| Compound | Space group | System | Functional | Remark | Result | expt. |
|---|---|---|---|---|---|---|
| Sn₂P₂Te₅ | P3̄m1, No. 164 | - | BEEF-vdW | - | volume per atom 29.9 Å^3/atom | - |
| Rh3Ru | Pm-3m | - | r2SCAN+SOC | - | DOS within ~0.2 eV of EF 1.169 states/eV per atom | - |
| ordered Sr₀.₅Ca₁.₅Ag₃In | R3m, No. 160 | - | r²SCAN | - | E_f -0.33 eV per atom | - |
| Be₂AgGaSe₄ | I4̄2m, No. 121 | - | LDA | - | calculated minimum direct band gap 1.401 eV | - |
| antifluorite Na2Se | Fm-3m | - | PBEsol | - | volume per atom 26.0 Å^3/atom | volume 26.31 Å³/atom (diffraction) |
| BiAsSe | C2/m | - | BEEF-vdW | without LO-TO splitting | ω_max(Γ) 214 cm⁻¹ | - |
| Ca₃Hf₂O₇ | I4/mmm, No. 139 | - | r²SCAN | - | E_f -3.43 eV per atom | - |
| Ta3NbW2Mo2 | Pmm2 | - | HSE06 | - | calculated E_gap 0.00 eV | - |
| Pb₂CdSSe₂ | Imm2, No. 44 | - | PBEsol | without LO-TO splitting | ω_max(Γ) 189 cm⁻¹ | - |
| wurtzite MgTe | P63mc | - | PBEsol | - | volume per atom 33.4 Å^3/atom | volume 33.00 Å³/atom (diffraction) |
| AgCoP | P4/nmm, No. 129 | - | PET-OMat-S (machine-learned potential) | - | polycrystalline shear modulus in the Voigt-Reuss-Hill approximation 24.98 GPa; E_VRH 69.84 GPa; elastic stiffness coefficient c11 156.2 GPa; elastic stiffness coefficient c12 72.42 GPa; elastic stiffness coefficient c13 102.0 GPa; elastic stiffness coefficient c33 177.4 GPa | - |
| Hf₂IrCu | Fm3̄m, No. 225 | - | r²SCAN | - | volume per atom 17.1 Å^3/atom | - |
| B1 MgO | - | [111] axis strained uniaxially by +1% | PBEsol | - | volume per atom 9.4 Å^3/atom | unstrained MgO (Fm-3m): volume 9.34 Å³/atom (300 K, diffraction) |
| ordered Ga₀.₅Al₀.₅P₀.₂₅Sb₀.₅As₀.₂₅ | C2, No. 5 | - | MS1 | - | hole effective mass mh* harmonically averaged over directions 0.232 m₀; mixing enthalpy with respect to Fmm2 Ga₂Al₂PAs₃ and Fmm2 Ga₂Al₂PSb₃ 6.552 meV/atom | - |
| RuPdO2 | R-3m | - | PBEsol | - | E_f -0.60 eV per atom | - |
| Ti2Co3NiAl6 | I4mm | at 6 GPa | WC | - | DOS within ~0.4 eV of EF 0.610 states/eV per atom | - |